How well do first-principles methods describe lithiomarsturite (LiCa2Mn2Si5O14(OH))?

Density
- calculated, r²SCAN+U: 3.25 g/cm³
- expt.: 3.32 g/cm³ (lithiomarsturite, measured specific gravity, natural sample)
- expt.: 3.27 g/cm³ (lithiomarsturite, calculated from X-ray cell)

Volume
- calculated, r²SCAN+U: 11.37 Å³/atom
- expt.: 11.24 Å³/atom (293 K, diffraction)